Simulation summary

Within LAK, TaMoN2 (space group P-3m1, no. 164) is found to have a V/N of 11 A^3/atom.

RuIrNi (space group P3m1, no. 156) was studied in DFT (r2SCAN), where its DOS within ~0.2 eV of EF equals 1.150 states/eV per atom, its average vF equals 4.227 10⁵ m/s and its spin polarisation near the Fermi level equals -19.59 %.

LuPt2Si2 (space group I4/mmm, no. 139) was studied in WC, where its DOS within ~0.2 eV of EF equals 0.569 states/eV per atom.

In the lab, PdTe2 (P-3m1) shows a plasma energy of 4.5 eV (in the basal plane, 10 K, infrared reflectivity) and a plasma energy of 4.5 eV (roughly, in the basal plane, at a low temperature, from the optical conductivity's spectral weight, on a single crystal). Within PBE+D3(BJ), merenskyite (palladium ditelluride) is found to have a DOS within ~0.2 eV of EF of 0.482 states/eV per atom, an average vF of 6.800 10⁵ m/s, a ħω_p (directional average) of 5.940 eV, a basal-plane Drude plasma energy ħω_p of 6.094 eV, an intraband plasma energy for polarisation parallel to the c axis of 5.619 eV and a bulk resistivity × MFP, directional mean of 12.37 10⁻¹⁶ Ω m².